Simulation summary

monoclinic ordered Ga0.8In0.2 (C2/m, no. 12) was studied in DFT-HSE06 (remark: doubtful: it includes the strain energy of another functional's geometry), where its E_form equals 0.05 eV atom⁻¹.
YInO3 (Pnma) was studied in DFT-HSE06, where its theoretical minimum direct band gap equals 4.284 eV.
cubic Si3Sb4 (Fd-3m, no. 227) was studied in DFT-r2SCAN, where its E_form equals 0.41 eV atom⁻¹.
orthorhombic ordered Sr0.75Ca0.25Te (Cmmm, no. 65) was studied in DFT-HSE06, where its V/N equals 36.2 Å³/atom.
tetragonal Ba2PdH4 (I4/mmm, no. 139) was studied in MACE-MPA-0 (machine-learned potential), where its lowest zone-centre optic mode frequency (negative when imaginary) equals 59.43 1/cm.
Within DFT-PBEsol, orthorhombic ordered Sc0.5In0.5N (Pmmn, no. 59) is found to have a total (electronic + ionic) dielectric constant of 42.1.
Within r²SCAN+rVV10, monoclinic PtPdSe4 (P21/c, no. 14) (biaxially strained by +3% in the (001) plane) is found to have a strain energy per atom of 20.12 meV per atom and an avg. in-plane stress (+ = tension) of 4.636 GPa.
Within vdW-DF-cx, triclinic Mn3V2O8 (P-1, no. 2) (remark: doubtful: it includes the strain energy of another functional's geometry) is found to have an E_form of -2.09 eV atom⁻¹.
rhombohedral ordered Sn1.5GeSi0.5N4 (R3m, no. 160) (at a pressure of 3 GPa) was studied in DFT-HSE06, where its theoretical band gap equals 2.11 eV.
Within MS0, cubic TaMn4Pt (F-43m, no. 216) is found to have a V/N of 12.1 Å³/atom.
Within HSE06+BSE, cubic CuBC4N4 (P-43m, no. 215) (biaxially strained by +2.4% in the (111) plane, cell otherwise fixed) is found to have an E_B of the lowest-lying direct exciton of 1.594 eV, an excitation energy of the lowest-lying bright excitonic state of 3.354 eV and a real part of the complex refractive index at 589 nm with excitonic effects of 1.932.
Within DFT-r2SCAN, triclinic BiSbO4 (P1, no. 1) is found to have a total (electronic + ionic) dielectric constant of 23.1. Experiment gives BiSbO4 (C2/c) a static permittivity of 19.3 (powder, microwave dielectric measurement).